First-principles data

- K2Mg3SiP4 (C222): GGA-PBEsol directionally averaged hole effective mass (harmonic mean) 0.903 mₑ, Hill shear modulus 14.17 GPa, E_Hill 36.12 GPa, Hill-averaged Poisson ratio 0.275, longitudinal sound speed in the polycrystalline material 4.635 km s⁻¹
- orthorhombic WRu₂Ag (No. 40): MACE-MPA-0 (machine-learned potential) formation energy per atom 0.33 eV/atom
- hexagonal BN (No. 187), at 4.5 GPa: rev-vdW-DF2 calculated VBM–CBM gap 4.18 eV [observed: BN (P-6m2) at ambient pressure: optical gap = 6.04 eV (deep-UV cryogenic micro-photoluminescence of the exciton)]
- hexagonal CaCuSi₂ (No. 194): r²SCAN ρph(300 K) in the ab plane 21.22 μΩ cm, phonon contribution to the c-axis resistivity at 300 K 23.57 μΩ cm, electron-phonon coupling strength λ 0.399, electronic mean free path at T = 300 K 9.025 nm